Calculated properties

Experiment gives InN (P63mc) a volume of 15.39 Å³/atom (diffraction). According to DFT-PBEsol, InN has an average volume per atom of 15.5 Å3/atom.

According to SevenNet-l3i5 (machine-learned potential), AgSn4 [P-6m2] (remark: without LO-TO splitting) has a highest phonon wavenumber at q = 0 (without LO–TO splitting) of 118 1/cm.

According to SevenNet-l3i5+D3(BJ) (machine-learned potential), BaO6SrTi2 [Amm2, no. 38] ((001) biaxial strain, ε = -2.4%) has an average volume per atom of 12.2 Å3/atom.

According to DFT-PBE, KRe2S6 [Fd-3m, no. 227] has an average volume per atom of 25.9 Å3/atom.

At the GFN1-xTB (tight binding) level, CuPt-ordered GaAlAs2 [R3m] shows a lowest zone-center optical phonon frequency (negative if imaginary) of 43.96 1/cm.

As measured, unstrained FeCl2 (R-3m) has a saturation moment per atom of 1.467 μB (single crystal, in a saturating field, 4.2 K, saturation magnetisation above the metamagnetic transition). According to LDA (VWN), FeCl2 [R-3m] (+1.5% biaxial strain in the (0001) plane, other dimensions held) has a magnetization M of 1.33 Bohr magnetons per atom.

In the lab, unstrained CdGeP2 (I-42d) shows a volume of 22.15 Å³/atom (diffraction). According to DFT (r2SCAN), chalcopyrite CdGeP2 [I-42d, no. 122] (uniaxial [100] strain of +0.75%) has an average volume per atom of 22.5 Å3/atom.

When unstrained ScPb2TaO6 (Fm-3m) is measured, the highest zone-centre phonon is 830 cm⁻¹ (Raman scattering). According to DFT-PBE, ScPb2TaO6 [Amm2] (+1% biaxial strain in the (001) plane) (remark: without LO-TO splitting) has a highest phonon wavenumber at q = 0 (without LO–TO splitting) of 696 1/cm.

At the DFT-PBE level, GaAlP2 [P-4m2] (remark: without LO-TO splitting) shows a highest phonon wavenumber at q = 0 (without LO–TO splitting) of 423 1/cm.

Experiment gives unstrained Se2W (P63/mmc) a highest zone-centre phonon of 310 cm⁻¹ (resonant Raman scattering). According to optB88-vdW, 2H-Se2W ((0001) biaxial strain, ε = -3.6%) (remark: without LO-TO splitting) has a highest phonon wavenumber at q = 0 (without LO–TO splitting) of 305 1/cm.

According to MACE-MPA-0 (machine-learned potential), CdMgTe4Zn2 [P3m1, no. 156] has an average volume per atom of 32.8 Å3/atom.

As measured, AsGa (sphalerite, F-43m) has a band gap of 1.43 eV (at Γ). According to hybrid DFT (HSE06), 2H-AsGa has a calculated band gap Eg of 0.78 eV.

At the DFT-PBEsol level, ordered In0.5Ga0.5Se [P-6m2, no. 187] shows a hole effective mass mh* harmonically averaged over directions of 0.140 m0.

According to WC, S5SeZn6 [P3m1, no. 156] has a heat of formation of -0.80 eV/atom.

When GaTe (C2/m) is measured, the volume is 29.94 Å³/atom (diffraction). According to PW91, GaTe [Pm-3m, no. 221] has an average volume per atom of 25.2 Å3/atom.

At the DFT-PBEsol level, Sn5Si [P-3m1] shows a single-crystal elastic constant C44 of 21.64 GPa, a Poisson's ratio (Hill) of 0.284, a Vickers hardness predicted by an empirical model of 3.461 GPa, a longitudinal sound velocity vl (polycrystalline) of 3.771 km/s, a polycrystalline transverse sound velocity of 2.071 km/s and a θD from elastic constants of 216.1 K.

At the DFT-PBEsol level, ordered CdS0.5Se0.5 [P3m1, no. 156] ((0001) biaxial strain, ε = -4.5%) (remark: without LO-TO splitting) shows a highest phonon wavenumber at q = 0 (without LO–TO splitting) of 285 1/cm.

According to DFT-PBE, A15 GeV3 [Pm-3n, no. 223] (uniaxial [001] strain of -0.75%) has an average DOS within approximately ±0.2 eV of the Fermi level of 1.454 states/eV per atom, a ΔE vs. the undeformed cell of 0.209 meV per atom and a uniaxial stress σ (positive in tension) of -1.040 GPa.

According to PBE+SOC, ordered W0.5Mo0.5N [Pmm2, no. 25] ((010) plane strained biaxially by +1%, remaining dimensions unchanged) has a calculated band gap Eg of 0.00 eV.

At the PET-OMat-S (machine-learned potential) level, Al4AsGaP4 [R3m, no. 160] (under an applied pressure of 8 GPa) shows an average volume per atom of 19.6 Å3/atom.

According to PBE+D3, zinc-blende BP [F-43m, no. 216] (uniaxial [111] strain of -1.5%) has a ΔE vs. the undeformed cell of 3.291 meV per atom and a uniaxial stress σ (positive in tension) of -6.000 GPa.

At the DFT (r2SCAN) level, B6La [Pm-3m, no. 221] (uniaxial [001] strain of +1.5%) shows an average DOS within approximately ±0.2 eV of the Fermi level of 0.126 states/eV per atom, a ΔE vs. the undeformed cell of 3.353 meV per atom and a uniaxial stress σ (positive in tension) of 7.081 GPa.

According to EAM (force field), L10 PdNi [P4/mmm] has a lowest zone-center optical phonon frequency (negative if imaginary) of 167.2 1/cm.

In the lab, Ga2O3 (C2/m) shows a static permittivity of 10 (approximate). According to DFT-PBEsol, Ga2O3 [C2/c, no. 15] has a low-frequency dielectric constant of 15.6.

As measured, Rh (Fm-3m) has a bulk modulus of 282 GPa (298 K). According to DFT-PBE, Rh [Fm-3m] has a bulk modulus of 258 GPa.

At the DFT-PBE level, AuCl6Cs2Mn [P-3m1, no. 164] shows an average volume per atom of 30.2 Å3/atom.

According to DFT-PBE, Au3Pd2Pt2Rh [P2/m, no. 10] ((001) biaxial strain, ε = -2%) has a ΔE vs. the undeformed cell of 11.62 meV per atom, an average in-plane normal stress (+ tensile, − compressive) of -5.853 GPa and a spin polarization around the Fermi energy of -1.43 %.

At the EAM (force field) level, CoPtCu6 [P-6m2] (-1.5% biaxial strain in the (0001) plane) shows a ΔE vs. the undeformed cell of 5.629 meV per atom and an average in-plane normal stress (+ tensile, − compressive) of -5.419 GPa.

Experimentally, BeO (P63mc) has a volume of 6.90 Å³/atom (diffraction). At the vdW-DF2 level, BeO [F-43m] shows an average volume per atom of 7.3 Å3/atom.

At the WC level, MgMnGe [P4/nmm] (-2.25% uniaxial strain along [001]) shows a magnetization M of 0.66 Bohr magnetons per atom.

According to DFT-PBE, MgY [Pm-3m, no. 221] (fixed YZn cell) (remark: without LO-TO splitting) has a highest phonon wavenumber at q = 0 (without LO–TO splitting) of 276 1/cm.

According to MACE-MPA-0+D3(BJ) (machine-learned potential), anatase O2Ti has a structural energy difference relative to the C2/m form of -3.64 meV per atom.